Calculated properties

crystal	symmetry	case	functional	remark	result	experimental value
HfPbO4	Cmmm	on the lattice of HfSnO4	DD-PBE0	-	calculated smallest direct gap 3.466 eV	-
GeF₄	#15	-	PBEsol+D3(BJ)	-	calculated smallest direct gap 5.850 eV	-
MoH₃F₃	#160	at 12 GPa	DD-RSH-CAM	-	calculated smallest direct gap 6.218 eV	-
chalcopyrite AgAlTe₂	-	at 1.5 GPa	DD-r²SCANH	-	calculated smallest direct gap 2.396 eV	AgAlTe2 (I-42d) at ambient pressure: band gap 2.3 eV
SrCuSeF	P4/nmm	+1.5% biaxial strain in the (001) plane	DFT (r2SCAN)	-	calculated smallest direct gap 1.706 eV	SrCuSeF (P4/nmm): optical gap 2.8 eV (at an unstated temperature, by optical transmission, on a film)
ZnWO4	P2/c	-2% biaxial strain in the (010) plane	DFT (r2SCAN)	-	calculated smallest direct gap 3.235 eV	-
LaYO3	R-3	-0.75% biaxial strain in the (11-20) plane	DD-PBE0	-	calculated smallest direct gap 6.638 eV	-
W₂S₃Se	#8	-	GW (G0W0 from PBEsol)	-	calculated smallest direct gap 2.023 eV	-
CO₂	#9	-	GW (G0W0 from PBE)	-	calculated smallest direct gap 10.62 eV	-
C₉H₈ClNO₃	#2	at 1.5 GPa	GW (G0W0 from r²SCAN)	-	calculated smallest direct gap 5.547 eV	-
In₄B₂N₄AsP	#8	-	hybrid DFT (HSE06)	-	calculated smallest direct gap 0.430 eV; directionally averaged hole effective mass (harmonic mean) 0.136 m0	-
Ba₃In₂O₆	#139	+0.75% uniaxial strain parallel to [100]	mTASK	-	calculated smallest direct gap 2.842 eV	-
ZnAg₂SnS₄	#23	-	hybrid DFT (HSE06)	-	calculated smallest direct gap 2.587 eV	-
GaAl₇Sb₂As₆	#6	-	evGW0@PBEsol	-	calculated smallest direct gap 1.419 eV	-
HfZr2Se6	P-31c	-1% biaxial strain in the (0001) plane	GLLB-SC	-	calculated smallest direct gap 1.569 eV	-
Ag₆SbNbS₈	#115	-	DD-RSH-CAM	-	calculated smallest direct gap 3.683 eV	-
C32H34N2O2Se2	P-1	-	DFT-PBEsol	-	calculated smallest direct gap 0.875 eV	-
C₁₈H₁₄O₂Se₂	#2	at 1 GPa	HSEsol	-	calculated smallest direct gap 1.374 eV	-
high-temperature hexagonal BaAl₂O₄	-	(0001) biaxial strain, ε = -1.2%	PBE0	-	calculated smallest direct gap 6.600 eV	unstrained BaAl2O4 (P63): band gap 5.8 eV (approximate)
ScAl₂GaN₄	#65	-	hybrid DFT (HSE06)	-	calculated smallest direct gap 3.594 eV; directionally averaged hole effective mass (harmonic mean) 0.572 m0	-
C₈H₁₂S₄	#2	at 3 GPa	HSE06+D3	-	calculated smallest direct gap 2.618 eV	-
Al₈C₂S₇O	#8	(010) biaxial strain, ε = +1.5%	hybrid DFT (HSE06)	-	calculated smallest direct gap 3.068 eV; E_strain 2.725 meV per atom; ⟨σ∥⟩ (tension positive) 1.633 GPa	-
InAl₃N₄	#6	-	GW (G0W0 from PBE)	-	calculated smallest direct gap 3.538 eV	-
MgCd3Se4	P-4m2	-	HSE12	-	calculated smallest direct gap 2.228 eV	-
Cs₂LiBiI₆	#225	-	HSE12s	-	calculated smallest direct gap 3.112 eV	-
Mg₃Al₂P₄	#15	-	r²SCAN+D3(BJ)	-	calculated smallest direct gap 1.860 eV	-
Se	C2/c	+1% biaxial strain in the (001) plane, other dimensions held	LC-ωPBE	-	calculated smallest direct gap 6.812 eV	unstrained Se (P3221): smallest direct gap 1.95 eV (at an unstated temperature)
In₃Ga₂P₂Sb₃	#5	-	hybrid DFT (HSE06)	-	calculated smallest direct gap 0.814 eV	-
GeSi13	Cm	+1.6% uniaxial strain along [010], other dimensions held	HSE06@PBE	-	calculated smallest direct gap 1.355 eV	-
C₂H₄N₂S₂	#14	at 1 GPa	HSE06+D3(BJ)	-	calculated smallest direct gap 3.279 eV	-
CuGa₄AlTe₈	#111	+3% strain along [001], no Poisson relaxation	DFT (LDA)	doubtful: the gap is so narrow that the bands may be crossed or inverted	calculated smallest direct gap 0.251 eV	-
Mg3Nb2Se8	C2/m	-	DFT (r2SCAN)	-	calculated smallest direct gap 1.631 eV	-